We ran r²SCAN on cubic InF3 (indium fluoride) in Fm-3m and found that its volume is 9.8 Å3/atom. When InF3 (R-3c) is measured, the volume is 15.19 Å³/atom (diffraction).
When Ti3Mo3Si4 in Amm2 (on the lattice of Ti3Mo3Ga4) is calculated with PBEsol, the DOS within ~0.2 eV of EF is 0.783 states/eV per atom.
When tetragonal hafnium zirconium carbide HfZrC2 in P4/mmm (+0.5% [001] uniaxial strain) is calculated with PBE, the unit-cell parameter a is 3.307 Å, the c is 4.703 Å, the crystal density is 9.483 g/cm³, the average nearest-neighbour interatomic distance is 2.338 Å, the smallest first-neighbour distance of hafnium is 2.338 Å and the maximum first-shell bond length around hafnium is 2.352 Å.
We ran PBE+D3(BJ) on monoclinic SnGeSi2O8 in C2 and found that its theoretical direct band gap is 2.870 eV.
When tetragonal Ru-Tl compound RuTl3 in P4_2/mnm is calculated with PBEsol, the lowest zone-center optical phonon frequency (negative if imaginary) is 26.32 cm^-1.
We ran rigid-ion Morse (force field) on trigonal GeSiO4 in P-3m1 and found that its volume is 18.9 Å3/atom.
When tetragonal PaBr4 (protactinium tetrabromide) in I4_1/amd is calculated with r2SCANh+D4, the maximum local spin moment is 0.956 μB.
When hexagonal zinc indium oxide Zn2In2O5 in P6_3/mmc is calculated with MACE-MPA-0 (machine-learned potential), the bulk modulus is 136 GPa.